DFT results

| Formula | Space group | Case | Method | Result | experimental value |
|---|---|---|---|---|---|
| SrZnOTe | P6_3mc, #186 | -0.75% biaxial strain in the (10-10) plane | HSE | computed direct band gap 2.928 eV | - |
| Mg2GaBiO6 | R3, #146 | -3% biaxial strain in the (10-10) plane | QSGW | computed direct band gap 4.225 eV | - |
| CdZn4Te5 | P3m1, #156 | +2% biaxial strain in the (0001) plane | DD-RSH-CAM | computed direct band gap 2.166 eV | - |
| BaF2 | P-62m | - | SCAN0 | computed direct band gap 9.567 eV | BaF2 (Fm-3m): smallest direct gap 11.0 eV (far-UV reflectance) |
| K2AgIrCl6 | P-3m1, #164 | +1% uniaxial strain along [1-100] | r²SCAN | computed direct band gap 2.271 eV | - |
| NiAs-type BaO | - | -2% biaxial strain in the (11-20) plane | GGA-PBEsol | computed direct band gap 2.391 eV | unstrained BaO (NaCl type, Fm-3m): smallest direct gap 3.98 eV (single crystal, 2 K, direct gap at X point) |
| CaZn4Se4Te | Imm2 | +3% shear strain between [100] and [010] | AM05 | computed direct band gap 1.060 eV | - |
| Rb2YSbTe4 | P2/m, #10 | - | revPBE0 | computed direct band gap 2.452 eV | - |
| CdGaSbSe | R3m, #160 | on the lattice of CdGaSbS | LDA | computed direct band gap 0.366 eV | - |
| MgGaAsO | Pca2_1, #29 | - | TASK | computed direct band gap 2.529 eV | - |
| Ga3PAs2 | P3m1, #156 | +1.5% uniaxial strain along [0001], other dimensions held | HSE | computed direct band gap 1.565 eV | - |
| ZnHgTe2 | P3m1, #156 | +3% biaxial strain in the (11-20) plane, other dimensions held | M08-SO | computed direct band gap 1.826 eV | - |
| GaAl2N3 | P-3m1, #164 | - | B3PW91 | computed direct band gap 5.836 eV | GaAl2N3 (alloy, P63mc): band gap 4.87 eV (film, optical transmittance and reflectance) |
| Cd3HgBe2Te6 | P3m1 | - | CAM-B3LYP | computed direct band gap 3.666 eV | - |
| Cs2RbTlPd2S4 | Cm | +3.38% shear strain between [001] and [010] | r²SCAN | computed direct band gap 1.529 eV | - |
| beta-GaSe | - | - | evGW0@r²SCAN | computed direct band gap 2.280 eV | smallest direct gap 1.97 eV (powder, diffuse reflectance) |
| SnZrCl6 | R-3, #148 | - | evGW0@r²SCAN | computed direct band gap 4.358 eV | - |
| AgZn2InSe4 | I-42m, #121 | -4.5% biaxial strain in the (001) plane, other dimensions held | HSE | computed direct band gap 1.661 eV; strain energy 42.70 meV per atom; mean in-plane stress (negative in compression) -6.579 GPa | - |
| BaMg5P4 | P-3m1, #164 | - | DD-PBE0 | computed direct band gap 2.241 eV | - |
| Cd2Zn3S4Se | I-4m2, #119 | - | PBE0 | computed direct band gap 2.947 eV; G_H 25.20 GPa; VRH Young's modulus 67.14 GPa; elastic stiffness c11 108.2 GPa; elastic stiffness c12 33.90 GPa; elastic stiffness c13 56.54 GPa | - |
| TaRhSn | F-43m, #216 | +1.5% biaxial strain in the (001) plane | PBE0 | computed direct band gap 2.592 eV | - |
| BaTiN2 | I-42d, #122 | at 20 GPa | HSE | computed direct band gap 2.885 eV | - |
| B3 BeSe | - | +1.6% biaxial strain in the (110) plane, other dimensions held | GGA-PBEsol | computed direct band gap 3.965 eV | unstrained BeSe (zincblende, F-43m): smallest direct gap 5.5 eV (direct gap at zone centre) |
| Ba5V4O15 | P-3m1, #164 | on the lattice of Ba5Nb4O15 | GGA-PBEsol | computed direct band gap 1.401 eV | - |